PBEsol+DMFT run on Mn3 P1 [Cmcm] finished: calculated band gap = 0.00 eV; vs lab value: Mn3 P1 (I-4): band gap 0 eV (a metal, no gap)
DFT (LDA) run on Ca1 Cs1 Fe1 H6 Rb1 [P3m1] finished: calculated smallest direct gap = 0.320 eV
TM run on Nb10 Si7 [P-31m] finished: energy of formation = -0.77 eV/atom
DFT-HSE06 run on Ba1 Ge1 Ir1 O6 [P312], (0001) biaxial strain, ε_∥ = +2%, ε_⊥ = 0 finished: largest spin moment on one atom = 1.576 μB
AM05 run on TiRu2Ni3Al4 [P4mm] finished: density of states within about 0.2 eV of the Fermi level = 0.475 states/eV per atom
PBEsol+D3(BJ) run on C2 Cu1 N3 [Cmcm], shear strain of +3.6% between the [001] and [100] directions finished: mean electron mass = 0.33 m_e
rVV10 run on Fe1 Pd1 Sb1 [P4/nmm] finished: lowest optical phonon at the zone centre (negative if imaginary) = 65.54 cm⁻¹
WC run on BaLiBi [P63/mmc] finished: calculated smallest direct gap = 0.586 eV